Computed values

formula & symmetry & functional & result & lab value \\
\hline
Ba₂LaNbO₆ & Fm3̄m & DFT (PBE) & mass per unit volume 5.973 g/cc; mean nearest-neighbor separation 2.262 angstrom; lattice parameter a 8.750 angstrom; mean bond length between the La site and its 6 nearest neighbours 2.368 angstrom & a = 8.592 Å (cubic) \\
Ag₃Au & P4/mmm & DFT (PBEsol) & mass per unit volume 12.95 g/cc; mean nearest-neighbor separation 2.854 angstrom; lattice parameter a 2.854 angstrom; unit-cell edge length c 8.196 angstrom; mean bond length between the Au site and its 10 nearest neighbours 2.871 angstrom & - \\
LaSbTe₃ & P2₁/m & DFT (PBE) & mass per unit volume 6.374 g/cc; mean nearest-neighbor separation 2.915 angstrom; lattice parameter a 6.145 angstrom; lattice constant b 7.598 angstrom; unit-cell edge length c 7.443 angstrom; angle between the a and c axes of the conventional cell 105.2 deg & - \\
half-Heusler ScNiSb & F-43m & DFT (PBE) & mass per unit volume 6.533 g/cc; mean nearest-neighbor separation 2.650 angstrom; lattice parameter a 6.120 angstrom; mean bond length between the Ni site and its 8 nearest neighbours 2.650 angstrom & a = 6.07 Å (X-ray diffraction) \\
InGaSbAs & Cm & DFT (PBEsol) & mass per unit volume 5.560 g/cc; mean nearest-neighbor separation 2.578 angstrom; lattice parameter a 22.45 angstrom; lattice constant b 4.315 angstrom; unit-cell edge length c 7.478 angstrom; angle between the a and c axes of the conventional cell 109.5 deg & - \\
Ni₂AgInSb & P3m1 & DFT (PBEsol) & mass per unit volume 9.191 g/cc; mean nearest-neighbor separation 2.588 angstrom; lattice parameter a 4.216 angstrom; unit-cell edge length c 5.421 angstrom; mean bond length between the Ag site and its 11 nearest neighbours 2.845 angstrom & - \\
In₃GaP₄ & P4̄3m & DFT (PBE) & mass per unit volume 4.477 g/cc; mean nearest-neighbor separation 2.477 angstrom; lattice parameter a 5.844 angstrom; mean bond length between the P site and its 4 nearest neighbours 2.532 angstrom & - \\
tin dioxide & I4/m & DFT (PBEsol) & mass per unit volume 6.074 g/cc; mean nearest-neighbor separation 1.980 angstrom; lattice parameter a 9.132 angstrom; unit-cell edge length c 3.952 angstrom; mean bond length between the Sn site and its 4 nearest neighbours 2.022 angstrom & SnO2 (tetragonal, P42/mnm): density = 6.9 g/cm³ \\
Sb2Se8I & I422 & DFT (PBE) & mass per unit volume 4.979 g/cc; mean nearest-neighbor separation 2.582 angstrom; lattice parameter a 9.227 angstrom; unit-cell edge length c 15.70 angstrom; mean bond length between the Sb site and its 8 nearest neighbours 3.025 angstrom & - \\
BaSrZr₂O₆ & P4/mmm & DFT (PBEsol) & mass per unit volume 5.816 g/cc; mean nearest-neighbor separation 2.249 angstrom; lattice parameter a 5.881 angstrom; unit-cell edge length c 4.156 angstrom; mean bond length between the Zr site and its 6 nearest neighbours 2.079 angstrom & - \\
Sc₃Y₂N₅ & I4/mmm & DFT (PBEsol) & mass per unit volume 5.081 g/cc; mean nearest-neighbor separation 2.234 angstrom; lattice parameter a 3.292 angstrom; unit-cell edge length c 23.08 angstrom; mean bond length between the Y site and its 6 nearest neighbours 2.365 angstrom & - \\
Ti₂ZrC₃ & I4/mmm & DFT (PBEsol) & mass per unit volume 5.634 g/cc; mean nearest-neighbor separation 2.137 angstrom; lattice parameter a 3.148 angstrom; unit-cell edge length c 13.26 angstrom; mean bond length between the Ti site and its 6 nearest neighbours 2.209 angstrom & - \\
TaVS₄ & P6̄m2 & PBE+D3(BJ) & mass per unit volume 5.614 g/cc; mean nearest-neighbor separation 2.410 angstrom; lattice parameter a 3.230 angstrom; unit-cell edge length c 11.79 angstrom; mean bond length between the V site and its 6 nearest neighbours 2.368 angstrom & - \\
lithium gallate & R3m & DFT (PBEsol) & mass per unit volume 4.175 g/cc; mean nearest-neighbor separation 1.837 angstrom; lattice parameter a 3.101 angstrom; mean bond length between the Li site and its 3 nearest neighbours 1.895 angstrom & LiGaO2 (orthorhombic, class 2mm, Pna21): density = 4.19 g/cm³ \\
Cs₂MgAsI & Ima2 & DFT-LDA & mass per unit volume 4.101 g/cc; mean nearest-neighbor separation 3.032 angstrom; lattice parameter a 6.938 angstrom; lattice constant b 14.79 angstrom; unit-cell edge length c 7.766 angstrom; mean bond length between the Mg site and its 2 nearest neighbours 2.523 angstrom & - \\
NiAu2InSn & P3m1 & DFT (PBE) & mass per unit volume 11.05 g/cc; mean nearest-neighbor separation 2.748 angstrom; lattice parameter a 4.496 angstrom; unit-cell edge length c 5.892 angstrom; mean bond length between the Ni site and its 6 nearest neighbours 2.787 angstrom & - \\